When trigonal SnSi$_{5}$ (#156) is calculated with PET-OMAD-S (machine-learned potential), the atomic volume is 22 Å^3/atom.
When trigonal RbKAg$_{2}$Se$_{2}$ (#164) is calculated with PBEsol, the atomic volume is 28 Å^3/atom.
When Zr2TaVN4 (P3m1) is calculated with MS-B86bl, the atomic volume is 11 Å^3/atom.
When monoclinic YNbO$_{4}$ (#13) (at p = 5 GPa) is calculated with PET-OMAD-S (machine-learned potential), the atomic volume is 12 Å^3/atom. Measurements on YNbO4 (C2/c) at ambient pressure find a volume of 12.22 Å³/atom (diffraction).